Calculated properties

Measurements on NaV2O4 (C2/c) find a volume of 11.58 Å³/atom (293 K, diffraction). According to PBE+D3, NaV<sub>2</sub>O<sub>4</sub> (C2/c) has a volume of 11 Å³/atom.
According to rev-vdW-DF2, scheelite-type BaWO<sub>4</sub> has a volume of 17 Å³/atom.
Experimentally, Zn2Te3O8 (C2/c) has a volume of 14.82 Å³/atom (diffraction). At the r2SCAN+D3 level, Zn2Te3O8 (C2/c) shows a volume of 14 Å³/atom.
Measurements on HfB2 (P6/mmm) find a volume of 9.90 Å³/atom (diffraction). According to HSE06+D3, hexagonal HfB<sub>2</sub> has a volume of 10 Å³/atom.